Calculated properties

r2SCAN run on half-Heusler ZrCoBi finished: unit-cell parameter a = 6.185 angstrom, crystallographic density D_x = 10.08 g/cm3, avg. NN distance r_NN = 2.678 angstrom [experimental value: a = 6.174 Å (polycrystal, X-ray diffraction)]